DFT results

We ran DFT-r2SCAN on cubic Pb2LuSbO6 (space group Fm-3m, No. 225) and found that its density is 9.51 g/cm³, its energy above competing phases is 56 meV/atom and its cohesive energy is 4.98 eV/atom.
We ran DFT-r2SCAN on RhPb2 (space group I4/mcm) and found that its density is 12.92 g/cm³, its energy above competing phases is 9 meV/atom, its cohesive energy is 3.80 eV/atom and its states at Fermi level is 0.49 per eV per atom.
When rhombohedral CaY2Co2Ni7 (space group R-3m, No. 166) is calculated with DFT-r2SCAN, the formation energy is -0.21 eV per atom.
When monoclinic MnCl3 (space group C2/c, No. 15) is calculated with r2SCAN+U+rVV10, the volume is 21.6 Å³ per atom.
We ran r2SCAN+rVV10 on Rb2PdS2 (space group Immm) and found that its volume is 25.9 Å³ per atom.
We ran r2SCAN+rVV10 on orthorhombic USb2O6 (space group Cmc21, No. 36) and found that its volume is 15.6 Å³ per atom. Experimentally, USb2O6 (C2/m) has a volume of 14.96 Å³/atom (diffraction).
We ran DFT-HSE06 on cubic Zn(CN)2 (space group P-43m, No. 215) and found that its theoretical least direct gap is 7.86 eV.
When orthorhombic CaUO4 (space group Cmmm, No. 65) (NSP calculation) is calculated with DFT-r2SCAN, the formation energy is -3.41 eV per atom. Experimentally, CaUO4 (R-3m) has a formation enthalpy of -2002 kJ/mol.
When GdAu2Zn (space group Fm-3m) is calculated with DFT-r2SCAN, the largest atomic moment is 7.07 μB, the magnetisation is 1.07 T, the size of the spin polarisation at Fermi level is 5 % and the lead of parallel spins over the best other order is 4 meV per magnetic atom.
When tetragonal ThOS (space group P4/nmm, No. 129) is calculated with DFT-r2SCAN, the volume is 17.9 Å³ per atom. Experiment gives ThOS (P4/nmm) a volume of 17.62 Å³/atom (100 K, diffraction).
When PrLu3O6 (space group P21/m) is calculated with DFT-PBE, the formation energy is -3.41 eV per atom.
We ran r2SCAN+rVV10 on hexagonal Ni2SbTe2 (space group P63/mmc, No. 194) and found that its centre of the filled Ni d states is -2.32 eV.
We ran a learned potential, Reuss's bound at 300 K, on a structure that the potential relaxed and DFT didn't on Cs2S (space group Fm-3m) and found that its Reuss bulk modulus at 300 K by a learned potential is 15.5 GPa. Measurements on Cs2S (Pnma) find a bulk modulus of 6.7 GPa.
When cubic Ti3Cu (space group Pm-3m, No. 221) is calculated with DFT-r2SCAN, the bulk modulus is 123 GPa.
We ran DFT-PBE on Li7Si2B (space group R-3m) and found that its density is 1.50 g/cm³, its energy above competing phases is 144 meV/atom, its cohesive energy is 2.77 eV/atom and its states at Fermi level is 0.14 per eV per atom.
When hexagonal Cd3SbTeSe3I (space group P63mc, No. 186) is calculated with DFT-HSE06, the theoretical least direct gap is 2.66 eV.